Computed values

| crystal | symmetry | case | theory | remark | volume [Å³ per atom] | measured |
|---|---|---|---|---|---|---|
| fluorite-type magnesium difluoride | Fm-3m | - | PBE | - | 10 | MgF2 (P42/mnm): volume 10.73 Å³/atom (diffraction) |
| HgTe | F-43m | at 3 GPa | PBE | - | 34 | HgTe (F-43m) at ambient pressure: volume 33.50 Å³/atom (diffraction) |
| monoclinic Ge1 La2 O7 Si1 | Cm | - | PBE | - | 16 | - |
| tetragonal ordered Ba0.5Sr0.5TiO3 | P4/mmm | - | LDA | doubtful: the cells may differ in a second way, such as a distortion that only some of them made, so their differences needn't come from the stated change | 12 | - |
| pseudobrookite-type magnesium dititanate | - | -1% biaxial strain in the (100) plane | GFN1-xTB (tight binding) | - | 10 | unstrained MgTi2O5 (Cmcm): volume 11.37 Å³/atom (diffraction) |
| BiNO4 | I41/amd | - | SevenNet-l3i5 (machine-learned potential) | - | 13 | - |
| trigonal C3 Ge1 Sn4 | P3m1 | at 4 GPa | LDA | - | 18 | - |
| monoclinic As3 Cl1 I2 Sn6 | C2/m | - | MACE-MPA-0 (machine-learned potential) | - | 30 | - |